{"compound": "F3 Ga1", "space_group": "R-3c", "method": "B3LYP", "computed band gap [eV]": 7.39, "experiment": "band gap = 9.6 eV (rhombohedral)"}
{"compound": "orthorhombic MoO3", "method": "PBE0", "remark": "it relaxed far from the starting structure", "computed band gap [eV]": 4.27, "experiment": "band gap = 3.0 eV (orthorhombic layered)"}
{"compound": "K2ZnSn2Se6", "space_group": "P4/ncc", "method": "DFT-PBE", "computed band gap [eV]": 1.54, "experiment": "K2ZnSn2Se6 (tetragonal): band gap = 1.71 eV"}
{"compound": "α-Al2O3", "space_group": "R-3c", "method": "rVV10", "computed band gap [eV]": 5.69, "experiment": "band gap = 8.8 eV"}
{"compound": "Ag2In2GeSe6", "space_group": "Cc", "system": "on the r2SCAN+rVV10 structure", "method": "DD-RSH-CAM with spin-orbit coupling", "computed band gap [eV]": 1.70, "experiment": "optical gap = 1.55 eV (single crystal, 300 K)"}
{"compound": "olivine LiMnPO4", "method": "HSE06+D3", "remark": "D3 may have made this false", "computed band gap [eV]": 5.41}
{"compound": "orthorhombic PdS2", "space_group": "Pbca", "system": "on the r2SCAN+rVV10 structure", "method": "DFT-HSE06", "computed band gap [eV]": 0.86, "experiment": "band gap = 0.7 eV"}
{"compound": "B1 RbF", "system": "structure relaxed at the r²SCAN level", "method": "B3LYP", "computed band gap [eV]": 7.87, "experiment": "band gap = 10.3 eV (NaCl structure)"}
{"compound": "brannerite-type MgV2O6", "method": "rev-vdW-DF2", "computed band gap [eV]": 2.57}
{"compound": "Ba6BiB3S12", "space_group": "P21/c", "method": "HSE06+D3", "computed band gap [eV]": 3.41}
{"compound": "Rb5Li6B11O22", "space_group": "C2", "system": "on the r2SCAN structure", "method": "LC-ωPBE", "computed band gap [eV]": 11.65}
{"compound": "Ca1 O1 S1 Zn1", "space_group": "P63mc", "system": "structure relaxed at the r²SCAN level", "method": "G0W0 from r2SCAN", "computed band gap [eV]": 4.60, "experiment": "optical gap = 4.5 eV (the peak of the host exciton's band, not its onset, at 10 K, by luminescence excitation spectroscopy, on a powder)"}